formula & symmetry & functional & result & experimental value \\
\hline
NaCuTiS3 & Cmcm & HSE06 hybrid DFT & calculated smallest direct gap 0.53 eV & - \\
RhSbTe & P213 & HSE06 hybrid DFT & calculated smallest direct gap 1.00 eV & - \\
double perovskite Cs2AgSbCl6 & - & HSE06 hybrid DFT & calculated smallest direct gap 3.29 eV; crystal density 3.74 g/cm3; energy relative to competing phases 2 meV per atom & - \\
Be3As2 & Pn-3m & HSE06 hybrid DFT & calculated smallest direct gap 0.58 eV & - \\
K2Ga2As2O7 & P-3m1 & HSE06 hybrid DFT & calculated smallest direct gap 5.61 eV & - \\
AgMoO2(AsO4) & Pbca & HSE06 hybrid DFT & calculated smallest direct gap 2.90 eV & - \\
K2UZrO6 & Fm-3m & DFT-LDA & calculated smallest direct gap 2.24 eV & - \\
Li4P2S6 & P-31m & HSE06 hybrid DFT & calculated smallest direct gap 3.69 eV; crystal density 2.23 g/cm3 & Li4P2S6 (trigonal P321): band gap 3.74 eV (powder, diffuse reflectance spectroscopy) \\